First-principles data

Experiment gives BiGaO3 (Pcca) a = 5.416, b = 5.133, c = 9.937 Å (time-of-flight neutron powder diffraction, on the paper's own axes).
Task: estimate the r2SCAN result for BiGaO3 (space group Pcca).
Answer: lattice constant a 5.444 Å, lattice constant b 5.155 Å and lattice constant c 9.966 Å

Task: estimate the r2SCAN result for Fe_Pt in Ni2PtRu (space group P4/mmm) (1 out of 8).
Answer: lattice constant a 2.626 Å, lattice constant c 7.191 Å, mean distance from the doped site to its 12 nearest neighbours 2.595 Å and change in volume per atom -0.690 %

Q: What does r2SCAN give for AlAsIn3N3 (space group P3m1)?
A: The lattice constant a is 3.646 Å and the lattice constant c is 11.88 Å.

Q: What does r2SCAN give for Mg substituting for In in InSbSnS (space group R3m) (1 in 8)?
A: The lattice constant a is 4.770 Å, the lattice constant c is 18.83 Å, the mean distance from the doped site to its 4 nearest neighbours is 2.739 Å and the change in volume per atom is 0.118 %.

Q: What does r2SCAN give for Sb_S (site 2 of 5) in CdS5Se3Zn7 (space group P3m1) (1 out of 15)?
A: The lattice constant a is 3.933 Å, the lattice constant c is 25.99 Å, the mean distance from the doped site to its 4 nearest neighbours is 2.626 Å and the change in volume per atom is 1.556 %.

Task: estimate the r2SCAN result for F_O in C2FeLiO6 (space group R-3) (1 out of 24) (remark: not the ground state).
Answer: lattice constant a 4.644 Å, lattice constant c 15.02 Å, mean distance from the doped site to its nearest neighbour 1.419 Å and change in volume per atom 1.240 %

Experimentally, Ir3La7 (P63mc) has a = 10.238, c = 6.469 Å (hexagonal Th7Fe3 type, diffraction).
Q: What does r2SCAN give for Ir3La7 (space group P6_3mc)?
A: The lattice constant a is 10.15 Å and the lattice constant c is 6.620 Å.

Task: estimate the r2SCAN result for O substituting for C in HfTaCN (space group P3m1) (1 in 9).
Answer: lattice constant a 3.102 Å, lattice constant c 5.451 Å, mean distance from the doped site to its 6 nearest neighbours 2.297 Å and change in volume per atom -0.203 %

Task: estimate the r2SCAN result for Al2As3Ga5Sb4 (space group Imm2).
Answer: lattice constant a 4.211 Å, lattice constant b 29.52 Å and lattice constant c 5.920 Å

Q: What does r2SCAN give for Cu2Ga2SeTe3 (space group Cm)?
A: The lattice constant a is 11.79 Å, the lattice constant b is 8.421 Å, the lattice constant c is 8.383 Å, the density is 5.812 g/cm³, the mean distance to the nearest neighbour is 2.494 Å and the β of the conventional cell is 90.27 °.

Q: What does r2SCAN give for Pt2W (space group Immm)?
A: The lattice constant a is 2.773 Å, the lattice constant b is 3.953 Å and the lattice constant c is 8.301 Å.

Q: What does r2SCAN+rVV10 give for Cd substituting for Bi (site 2 of 2) in Ge2Bi2Te5 (space group R3m) (1 in 8)?
A: The lattice constant a is 4.241 Å, the lattice constant c is 54.05 Å, the mean distance from the doped site to its 6 nearest neighbours is 3.078 Å and the change in volume per atom is -1.477 %.

Q: What does r2SCAN give for Au2InIrSc4 (space group C2/m)?
A: The lattice constant a is 8.297 Å, the lattice constant b is 4.790 Å, the lattice constant c is 8.282 Å, the density is 9.427 g/cm³, the mean distance to the nearest neighbour is 2.798 Å and the mean distance from Au to its 14 nearest neighbours is 3.145 Å.

Q: What does r2SCAN give for GeNiSn2Sr (space group I4mm)?
A: The lattice constant a is 4.621 Å and the lattice constant c is 10.58 Å.

Q: What does HSE06 give for I2KTl (space group R-3m)?
A: The lattice constant a is 5.042 Å and the lattice constant c is 24.77 Å.

Q: What does r2SCAN+D3(BJ) give for Ga3InSe2Te2 (space group P3m1)?
A: The lattice constant a is 3.981 Å and the lattice constant c is 33.43 Å.